Computed values

At the GGA-PBE level, a 2D sheet of ScBiSb2Se2Te4 (uniaxial strain ε_xx = -1.5%, x ∥ shortest lattice vector) shows a lattice constant a of 4.126 Å, a lattice constant b of 7.427 Å, a mean distance to the nearest neighbour of 2.848 Å, a height between the outermost atoms of 7.192 Å, a shortest distance from Se to its first shell of neighbours of 2.710 Å and a longest distance from Se to its first shell of neighbours of 3.363 Å.

According to GGA-PBEsol, Cs2AgSbBr6 double perovskite (under biaxial strain of -2% in the (001) plane) has a volume of 33.2 Å³/atom.

At the PET-OMAD-S (machine-learned potential) level, ordered ZnS0.5Se0.5 (space group P3m1) (remark: without LO-TO splitting) shows a highest zone-center phonon of 300 cm-1.

At the r²SCAN level, cristobalite-like BPO4 (under biaxial strain of +0.75% in the (001) plane) shows an energy relative to the unstrained cell of 0.062 meV/atom and a mean in-plane stress, positive in tension of 0.671 GPa.

According to DFT-LDA, ordered Si0.5Ge0.5 (space group P2_1/m) has a hole mass (harmonic mean over directions) of 0.159 m_e.

According to WC, L12 PtNi3 (remark: doubtful) has a density of states within about 0.2 eV of the Fermi level of 1.602 states/eV per atom and a mean Fermi velocity of 2.394 10⁵ m/s.

According to DFT-LDA, Na3PS4 (space group P-42_1c) (under 3 GPa) has a lowest optical phonon at the zone centre (negative if imaginary) of 18.29 cm⁻¹ and a mean electronic relative permittivity of 4.865.

According to r²SCAN, L1₁-ordered PtCu has a density of states within about 0.2 eV of the Fermi level of 0.396 states/eV per atom and a mean Fermi velocity of 7.909 10⁵ m/s.

Measurements on NaBr (Fm-3m) find a band gap of 7.7 eV (single crystal). At the HSE06@PBE level, rock-salt NaBr (space group Fm-3m) shows a calculated band gap of 5.31 eV.

At the PET-OMAD-S (machine-learned potential) level, ScGaN2 (space group Imma) shows a volume of 10.4 Å³/atom.

At the GGA-PBE level, β-Cu2HgI4 (space group I-42m) (+1.2% [110] uniaxial strain) shows a mean transverse strain of -0.290 %.

According to GGA-PBE, ordered Ga0.5Al0.5P (space group R3m) has a density of 3.152 g/cm³, a mean distance to the nearest neighbour of 2.384 Å, a lattice constant a of 3.895 Å, a lattice constant c of 19.08 Å and a mean distance from the Ga site to its 4 nearest neighbours of 2.388 Å.

According to PET-OMAD-S (machine-learned potential), PdTl2Si2 (space group P-3m1) has a bulk modulus of 56 GPa.

According to GGA-PBEsol, Al4SbP3 (space group P-43m) has a bulk modulus of 76 GPa.

At the SevenNet-0 (machine-learned potential) level, ordered IrGe0.25Si0.75 (space group R3) shows a formation energy of -0.53 eV/atom.

At the GGA-PBE level, VWSi4 (space group C2/m) (+3% (001) biaxial strain, out-of-plane dimension fixed) shows a mean distance to the nearest neighbour of 2.616 Å, a shortest distance from V to its first shell of neighbours of 2.605 Å and a longest distance from V to its first shell of neighbours of 2.697 Å.

Experiment gives unstrained HfO2 (phase not stated) an electronic permittivity of 4 (refractive index squared). At the GGA-PBEsol level, HfO2 (space group P42/nmc) (+3% uniaxial strain along [001]) shows a lowest optical phonon at the zone centre (negative if imaginary) of 63.58 cm⁻¹ and a mean electronic relative permittivity of 5.074.

At the GGA-PBE level, InAgO (space group C2/m) shows a formation energy of -0.40 eV/atom.

At the r²SCAN level, ordered Hf0.5Zr0.5N (space group P3m1) (under 12 GPa) shows a density of states within about 0.4 eV of the Fermi level of 0.236 states/eV per atom.

According to PET-OMat-S (machine-learned potential), TiMoN2 (space group P3m1) has a bulk modulus of 296 GPa.

According to PBE+D3(BJ), B4N2PAs (space group Imm2) (remark: without LO-TO splitting) has a highest zone-center phonon of 1338 cm-1.

At the GGA-PBE level, Ga3NPAs (space group P3m1) (+1.2% biaxial strain in the (11-20) plane) shows a density of states within about 0.2 eV of the Fermi level of 0.089 states/eV per atom, an energy relative to the unstrained cell of 2.363 meV/atom and a mean in-plane stress, positive in tension of 1.732 GPa.

According to MACE-MPA-0 (machine-learned potential), a 2D sheet of LaNbSe6 (remark: doubtful) has a formation energy of -0.88 eV/atom.

According to GGA-PBEsol, CsRbFe4As4 (space group Cmmm) (-3.6% biaxial strain in the (100) plane, other dimensions held) has a density of states at the Fermi level of 0.845 states/eV per atom, a spin polarisation near the Fermi level of -66.12 % and a largest spin moment on one atom of 0.934 μB.

Measurements on Bi2Se3 (R-3m) find a volume of 28.38 Å³/atom (diffraction). According to optB88-vdW, rhombohedral Bi2Se3 (space group R-3m) has a volume of 29.5 Å³/atom.

In the lab, InSb (F-43m) shows a volume of 34.12 Å³/atom (diffraction). At the GGA-PBE level, zinc-blende InSb (space group F-43m) shows a volume of 36.5 Å³/atom.

According to AM05, TiSi (space group Cmmm) has a volume of 14.0 Å³/atom.

At the DFT-LDA level, ordered GaTe0.5Se0.5 (space group R3m) shows a lowest optical phonon at the zone centre (negative if imaginary) of 52.36 cm⁻¹.

According to GGA-PBEsol, ordered LiTa0.5Nb0.5O3 (space group R3) (-4.5% strain along [11-20], no Poisson relaxation) has an energy relative to the unstrained cell of 16.21 meV/atom and a uniaxial stress, positive in tension of -10.67 GPa.

According to SevenNet-l3i5 (machine-learned potential), NiPdGe2 (space group Pmn21) (-1.5% biaxial strain in the (001) plane) has a volume of 15.0 Å³/atom.

Measurements on Al2SiO5 (Pnma) find a band gap of 9.1 eV (single crystal, XPS valence edge plus core-level electron energy loss onset). At the PBE+D3 level, Al2SiO5 (space group C2/c) shows a calculated band gap of 5.79 eV.

According to MACE-MPA-0 (machine-learned potential), TaCrC2 (space group R-3m) has a lowest optical phonon at the zone centre (negative if imaginary) of 54.07 cm⁻¹.